ordered Ge0.625Si0.375 (Pm, no. 6), biaxially strained by +3.6% in the (001) plane, cell otherwise fixed
functional: hybrid DFT (HSE06)
remark: doubtful
calculated band gap: 0.50 eV

SrZnCdF6 (P312, no. 149)
functional: GLLB-SC
calculated band gap: 7.99 eV

ordered Ba0.5Ca0.5ZnAl (P-3m1, no. 164)
functional: hybrid DFT (HSE06)
calculated band gap: 0.00 eV

Ti4AuAg (Cmmm)
functional: DFT-PBEsol
calculated band gap: 0.00 eV

Zr3Si (I4/mmm, no. 139)
functional: hybrid DFT (HSE06)
calculated band gap: 0.00 eV
experiment: Zr3Si (Ti3P type, P42/n): band gap = 0 eV (a metal, no gap)

ScCo2Sn (Fm-3m)
functional: optB88-vdW+SOC
calculated band gap: 0.00 eV

In4Al2P3Sb3 (P3m1, no. 156)
functional: DFT (r2SCAN)
calculated band gap: 0.00 eV

rutile WO2, -1% equibiaxial strain in (100)
functional: DFT (r2SCAN)
calculated band gap: 0.00 eV

CsYBiH (P3m1, no. 156), keeping the CsInBiH lattice
functional: SG4
calculated band gap: 1.67 eV

TlNbO4 (Pnc2), on the lattice of InNbO4
functional: DFT-PBEsol
calculated band gap: 2.31 eV

ZnGa2O4 (Imma)
functional: hybrid DFT (HSE06)
calculated band gap: 3.37 eV

W (Pm-3n), -0.5% uniaxial strain along [110]
functional: hybrid DFT (HSE06)
calculated band gap: 0.00 eV
experiment: unstrained W (β, Pm-3n): band gap = 0 eV (a metal, no gap)

CaMgSi3 (Pmn2_1, no. 31)
functional: hybrid DFT (HSE06)
calculated band gap: 0.00 eV

Mg3BeC8 (Immm, no. 71)
functional: hybrid DFT (HSE06)
calculated band gap: 3.50 eV

CaGeTe2 (R-3m, no. 166)
functional: hybrid DFT (HSE06)
calculated band gap: 2.09 eV

Zr3S3Se2Te (Cm, no. 8), -1.5% equibiaxial strain in (001)
functional: HSE06+D3(BJ)
remark: doubtful
calculated band gap: 0.30 eV

BeCd3Se4 (P-43m, no. 215)
functional: PBEsol+D3(BJ)
calculated band gap: 1.04 eV

Hf2P2Se (P-3m1, no. 164)
functional: HSEsol
calculated band gap: 0.54 eV

SrO2 (Cmcm, no. 63)
functional: BLYP
calculated band gap: 2.37 eV

Pt2InF8 (C2/m), +1% biaxial strain in the (010) plane
functional: HISS
calculated band gap: 0.00 eV

CsIO3 (R3m)
functional: DFT (LDA)
calculated band gap: 3.07 eV
experiment: band gap = 4.2 eV (powder)

SrGa2SiN4 (I-42m, no. 121), keeping the CaGa2SiN4 lattice
functional: M05-2X
calculated band gap: 6.04 eV

Li2HgSiSe2Te2 (Fmm2), +2.4% shear strain between [010] and [100]
functional: hybrid DFT (HSE06)
calculated band gap: 1.36 eV

Mg2La2Pd (I4/mmm), -1.5% biaxial strain in the (001) plane
functional: r2SCAN+SOC
calculated band gap: 0.00 eV

GaGeTe (C2/m, no. 12), +2.25% strain along [100], no Poisson relaxation
functional: hybrid DFT (HSE06)
calculated band gap: 0.63 eV

MoTiSiGe3 (C2)
functional: HSE12+SOC
calculated band gap: 0.00 eV

IrSiGe (Pmn2_1, no. 31)
functional: hybrid DFT (HSE06)
calculated band gap: 0.00 eV

Hf2N2Se (Immm, no. 71)
functional: hybrid DFT (HSE06)
calculated band gap: 2.92 eV

Pd3Cu5 (Cmmm, no. 65), ε_[001] = +1.6%, uniaxial
functional: hybrid DFT (HSE06)
remark: doubtful: it relaxed to a cell whose proportions differ from the given one's by over 8%
calculated band gap: 0.00 eV

BaCuBSe3 (C2/m, no. 12), at 4 GPa
functional: DFT (r2SCAN)
calculated band gap: 0.81 eV

InCu2Sn4 (R-3m, no. 166), +2% equibiaxial strain in (11-20)
functional: optB86b-vdW
calculated band gap: 0.00 eV

B2 ZnCu
functional: hybrid DFT (HSE06)
calculated band gap: 0.00 eV
experiment: band gap = 0 eV (metallic, no gap)